Compound	Symmetry	System	Functional	Remark	Result	experiment
CoFe<sub>4</sub>Mn (11-20) surface	P3m1, #156	7.3 Å film	MEAM (force field)	-	surface energy per unit area 2.18 J/m²	-
InTa<sub>7</sub>	Cmmm, #65	Hg replacing In, 25% Hg	r2SCAN+SOC	-	DOS near E<sub>F</sub> (about ±0.4 eV) 0.819 states/eV per atom	-
IrN<sub>2</sub> (0 0 1) surface	P2<sub>1</sub>/c, #14	4.6 Å film	TASK	-	work function 3.72 eV	-
FeHf<sub>4</sub>Pt	P4/mcc, #124	Os replacing Fe, 1 in 4	r2SCAN	-	substitutional energy -1.12 eV	-
Cu<sub>2</sub>Nb<sub>3</sub> (1 1 0) surface	I4/mmm, #139	6.9 Å film	r2SCAN	-	work function 4.54 eV	-
S<sub>6</sub>Se<sub>4</sub>Sn<sub>4</sub>Ta	P3m1, #156	Bi replacing Sn (site 2 of 4), 1 in 12	r2SCAN+D3(BJ)	-	DOS near E<sub>F</sub> (about ±0.4 eV) 0.208 states/eV per atom	-
ZnSnO3	Pnc2	-	LDA	-	harmonic mean of the directional hole effective masses 1.591 mₑ	-
anatase TiO2	I41/amd	Ag substituting for Ti, 1 in 10	GW (G0W0 from HSE06)	doubtful	computed largest spacing between adjacent energy levels near the Fermi level 1.953 eV	undoped TiO2 (anatase, I41/amd): band gap 3.2 eV